First-principles data

| Crystal | Symmetry | Case | Functional | Remark | Result | lab value |
|---|---|---|---|---|---|---|
| triclinic SnCSi22 | #1 | - | r2SCAN | - | energy relative to the composition-weighted average of SnSi11 and CSi11 in their C2 forms 11.46 meV per atom | - |
| orthorhombic NaLiMg2V2O8 | #38 | - | PBE | - | formation energy from the elements -2.49 eV per atom | - |
| TiCrC2 | R-3m | neutral Ti-on-Cr antisite, 28-atom cell | PBEsol | - | N(E) within ~0.4 eV of EF 0.507 states/eV per atom | - |
| cubic AlAs | - | - | PBE+D3 | - | atomic volume 23.5 Å^3/atom | volume 22.67 Å³/atom (diffraction) |
| orthorhombic ZrNbN2 (zirconium niobium nitride) | #51 | point defect O_N (next to 2 Nb and 4 Zr), 6.25% O-doped | WC | - | N(E) within ~0.4 eV of EF 0.383 states/eV per atom | - |
| InAl2SbAs2 | Imm2 | (100) surface, 10.5 Å film | r2SCAN+rVV10 | doubtful: it includes the strain energy of another functional's geometry | E_surf 0.74 J m⁻² | - |
| cubic ordered Na0.5Li0.5Pt2 | #216 | - | PBE | - | a-axis length 7.502 angstrom | - |
| α-PbO2-type GeO2 | Pbcn | (010) surface, 8.1 Å film | WC | doubtful: it includes the strain energy of another functional's geometry | E_surf 1.62 J m⁻² | - |
| orthorhombic TaNbO5 (tantalum niobium oxide) | #31 | (100)-oriented surface, 3.9 Å thick | PBE | - | average nearest-neighbor distance ⟨dNN⟩ 1.857 angstrom; vertical distance between the film's topmost and bottommost nuclei 2.244 angstrom; closest atom–atom distance 1.828 angstrom | - |
| hexagonal K3P (potassium phosphide) | #194 | (0001)-oriented surface, 5.1 Å thick | HSE06@PBE | - | theoretical Eg 0.76 eV | - |
| NiAs-type NiSb(11-20) slab | - | 7.8 Å thick | PBEsol | - | work function 4.75 eV | - |
| monoclinic ordered In0.75Ga0.25N | #6 | point defect Pb_In (site 3 of 3), 16.7% Pb-doped | PBE | - | a-axis length 5.750 angstrom; lattice parameter b 3.501 angstrom; unit-cell edge length c 6.080 angstrom; average distance from the dopant site to its 4 nearest neighbors 2.268 angstrom; change in average atomic volume 2.952 % | - |
| monoclinic MgHg2 intermetallic | #12 | (001)-oriented surface, 13.5 Å thick | PBEsol | doubtful: the cells may differ in a second way, such as a distortion that only some of them made, so their differences needn't come from the stated change | E_surf 0.67 J m⁻² | - |
| CdHgSTe | P3m1 | - | PBE | - | a-axis length 4.461 angstrom; unit-cell edge length c 7.297 angstrom | - |
| orthorhombic PdNiGe2 (palladium nickel germanide) | #31 | - | PBEsol | doubtful: it includes the strain energy of another functional's geometry | formation energy from the elements -0.39 eV per atom | - |
| monoclinic SnGeSi4N8 | #6 | point defect S_N (site 3 of 8), substituted fraction x = 1/16 | PBE+D3 | doubtful: it includes the strain energy of another functional's geometry | substitution energy 3.22 eV | - |
| trigonal CuZnO2 (copper zinc oxide) | #156 | - | PBEsol | without LO-TO splitting | highest Γ-point phonon frequency 485 1/cm | - |
| M-type LuTaO4 | C2/c | (010) surface, 10.9 Å film | HSE06@PBE | - | theoretical Eg 5.56 eV | - |
| SnSiO4 | P21 | - | SevenNet-0 (machine-learned potential) | - | bulk modulus 20 GPa | - |
| rhombohedral InAlO3 (indium aluminum oxide) | #161 | point defect V_O^{×}, relative to the pure elements, supercell of 40 atoms | PBEsol | - | E_f 4.84 eV | - |
| zinc-blende TaC | - | point defect N_C, substituted fraction x = 1/16 | PBE | - | substitution energy -1.58 eV | - |
| monoclinic CdHfO3 (cadmium hafnium oxide) | #12 | (001)-oriented surface, 14.1 Å thick | SevenNet-l3i5 (machine-learned potential) | - | E_surf 0.85 J m⁻² | - |
| trigonal Ga2AlPAs2 | #156 | - | PBEsol | - | C13 36.71 GPa; C33 152.2 GPa; C44 39.16 GPa | - |
| monoclinic ordered Sn0.25Ge0.75C | #6 | point defect Al_Ge (site 1 of 3), substituted fraction x = 1/12 | PBE+D3(BJ) | doubtful: it includes the strain energy of another functional's geometry | substitution energy -0.77 eV | - |